{"formula": "Heusler Zr2TiAl", "xc": "PBEsol", "cell volume per atom [Å³/atom]": 19.2}
{"formula": "Mn2FeRuNi2Ga2", "sg": "P-4m2", "xc": "PBEsol", "cell volume per atom [Å³/atom]": 11.9}
{"formula": "CoCu3", "sg": "C2/m", "xc": "r²SCAN", "cell volume per atom [Å³/atom]": 11.4}
{"formula": "Ti2Se", "sg": "C2/m", "xc": "PBEsol", "cell volume per atom [Å³/atom]": 17.5, "measured": "Ti2Se (Pnnm): volume = 16.46 Å³/atom (diffraction)"}
{"formula": "ZrTi2MoZn2", "sg": "Cmmm", "xc": "PBEsol", "cell volume per atom [Å³/atom]": 16.1}
{"formula": "RbTl2F7", "sg": "Cmmm", "xc": "PBEsol", "cell volume per atom [Å³/atom]": 16.8}
{"formula": "Heusler TiPd2Al", "sg": "Fm-3m", "xc": "PBEsol", "cell volume per atom [Å³/atom]": 14.7}
{"formula": "CaPdGa2Ge", "sg": "I4mm", "xc": "MACE-MPA-0 (machine-learned potential)", "cell volume per atom [Å³/atom]": 19.8}
{"formula": "CuP4", "sg": "P2_1/c", "xc": "PBEsol", "cell volume per atom [Å³/atom]": 16.1}
{"formula": "CaAlSiH", "sg": "P3m1", "xc": "r²SCAN", "cell volume per atom [Å³/atom]": 17.4}
{"formula": "scheelite-type lutetium phosphate", "xc": "r²SCAN", "cell volume per atom [Å³/atom]": 10.4, "measured": "LuPO4 (I41/amd): volume = 11.45 Å³/atom (diffraction)"}
{"formula": "Ti5C2N3", "sg": "Immm", "xc": "BEEF-vdW", "cell volume per atom [Å³/atom]": 9.9}